DFT results

DFT-PBEsol run on L12 Mn3Ge (Pm-3m), -1.2% uniaxial strain along [001] finished: volume = 11.6 Å³/atom
DFT-HSE06 run on LaYO3 (P3m1), 3 + 3 superlattice finished: theoretical band gap Eg = 5.42 eV
PET-MAD-S 1.6 (machine-learned potential) run on ordered Ba0.5Ca0.5AuSb (P-3m1) finished: G_Hill = 30.07 GPa, modulus of elasticity (Hill average) = 76.10 GPa, elastic tensor component C11 = 125.7 GPa, elastic tensor component C12 = 54.23 GPa, elastic tensor component C13 = 24.53 GPa, elastic tensor component C33 = 66.08 GPa
DFT-r2SCAN run on ordered AlAs0.2Sb0.8 (I-4), pressure: 1.5 GPa (remark: without LO-TO splitting) finished: maximum zone-center phonon frequency (no LO-TO splitting) = 341 1/cm
HISS run on ScBr3 (Pm-3m) finished: theoretical band gap Eg = 3.62 eV [experimental value: ScBr3 (R-3): optical gap = 3.5 eV (p to d band edge, approximate, optical absorption)]
r2SCAN+D3(BJ) run on Cs2NaAlBrF5 (I4mm) finished: volume = 19.9 Å³/atom
DFT-PBEsol run on BaMnP (P4/nmm) finished: unit-cell edge length a = 3.770 Å, lattice parameter c = 10.18 Å, ρ_calc = 5.125 g/cm3, average nearest-neighbor distance = 2.566 Å
MACE-MPA-0 (machine-learned potential) run on HfTiMnNi (P4mm) finished: lowest q = 0 optical phonon frequency ν_opt (minus sign if imaginary) = 101.6 1/cm
HSEsol run on RhIr2 (I4/mmm), same cell size and shape as RhCu2 finished: density of electronic states g(E) within roughly 0.2 eV on either side of the Fermi level = 0.637 states/eV per atom, avg. Fermi velocity vF = 8.865 10⁵ m/s
DFT (LDA) run on ScPdCuSn (F-43m) finished: volume = 16.1 Å³/atom
DFT (LDA) run on TaCo3Zn2 (P4/mmm) finished: density of electronic states g(E) within roughly 0.2 eV on either side of the Fermi level = 0.589 states/eV per atom, maximum spin magnetic moment on a single atom = 0.001 μB
BEEF-vdW run on PdTe2 (P-3m1) finished: theoretical band gap Eg = 0.00 eV [experimental value: band gap = 0 eV (a metal, no gap)]
HSE12 run on Sc3ZrO (Pm-3m) finished: theoretical band gap Eg = 0.00 eV
DFT-HSE06 run on NiSnO3 (R-3), ε = -2.25% along [11-20], all other strain components zero finished: theoretical band gap Eg = 3.43 eV
DD-r2SCANH+SOC run on Ca2Y2AgAuSe2Te4 (Amm2) finished: theoretical band gap Eg = 1.55 eV
DFT-PBEsol run on CdTi2O5 (Cmcm) finished: enthalpy of formation = -2.55 eV per atom
DFT-r2SCAN run on Sr2PbSe3 (P-3m1) finished: volume = 30.6 Å³/atom
DFT-PBEsol run on W4TiN5 (P-6m2) (remark: without LO-TO splitting) finished: maximum zone-center phonon frequency (no LO-TO splitting) = 608 1/cm
DFT-PBEsol run on LaPtAu2 (I4/mmm) finished: lowest q = 0 optical phonon frequency ν_opt (minus sign if imaginary) = 61.50 1/cm
SevenNet-l3i5 (machine-learned potential) run on TiTaMo2 (Pmmm) finished: lowest q = 0 optical phonon frequency ν_opt (minus sign if imaginary) = 107.0 1/cm
MACE-MPA-0 (machine-learned potential) run on ordered Ba0.5Sr0.25Ca0.25 (F-43m) finished: lowest q = 0 optical phonon frequency ν_opt (minus sign if imaginary) = 64.44 1/cm
DFT-r2SCAN run on Ba3OSe2 (P-3m1) finished: volume = 30.7 Å³/atom
HSE06+D3(BJ) run on Pt3TeS3Se2 (P3m1) finished: density of electronic states g(E) within roughly 0.2 eV on either side of the Fermi level = 0.136 states/eV per atom
DFT-r2SCAN run on CrFeCoPb (F-43m) (remark: doubtful: the cells may be in different spin or electronic states, so their differences needn't come from the stated change; without LO-TO splitting) finished: maximum zone-center phonon frequency (no LO-TO splitting) = 220 1/cm
MACE-MPA-0 (machine-learned potential) run on Cu2SnSb (R-3m), on the lattice of Au2SnSb (remark: without LO-TO splitting) finished: maximum zone-center phonon frequency (no LO-TO splitting) = 76 1/cm
DFT-PBEsol run on TiNi6Si4 (P-6m2) finished: lowest q = 0 optical phonon frequency ν_opt (minus sign if imaginary) = 118.8 1/cm, phonon resistivity ρph perpendicular to c at T = 300 K = 62.52 uOhm cm, ρph(300 K) along c = 35.56 uOhm cm, dimensionless electron–phonon coupling λel-ph = 0.325, average distance an electron travels between collisions at 300 K = 4.676 nm
GFN1-xTB (tight binding) run on ordered PbSe0.8Te0.2 (R-3m), -1% (0001) biaxial strain (remark: without LO-TO splitting) finished: maximum zone-center phonon frequency (no LO-TO splitting) = 193 1/cm
DFT-r2SCAN run on Li2SrS2 (P-3m1) finished: average lattice thermal conductivity at 300 K = 5.728 W/mK, lattice thermal conductivity κ⊥ (normal to c) at 300 K = 5.724 W/mK, κL along the c axis at 300 K = 5.735 W/mK, direction-averaged lattice contribution to the thermal conductivity at 300 K with every element isotopically pure = 5.785 W/mK
rigid-ion Morse (force field) run on ZrGeO4 (I41/amd) finished: volume = 11.8 Å³/atom [experimental value: ZrGeO4 (I41/a): volume = 10.41 Å³/atom (diffraction)]
MACE-MPA-0+D3(BJ) (machine-learned potential) run on Al4ZrSiO10 (Amm2) finished: enthalpy of formation = -3.16 eV per atom
EAM (force field) run on TaWAl2 (Pm) (remark: doubtful: it relaxed to a cell whose proportions differ from the given one's by over 8%) finished: volume = 17.8 Å³/atom
BEEF-vdW run on AlB4N5 (I-4) (remark: without LO-TO splitting) finished: maximum zone-center phonon frequency (no LO-TO splitting) = 1025 1/cm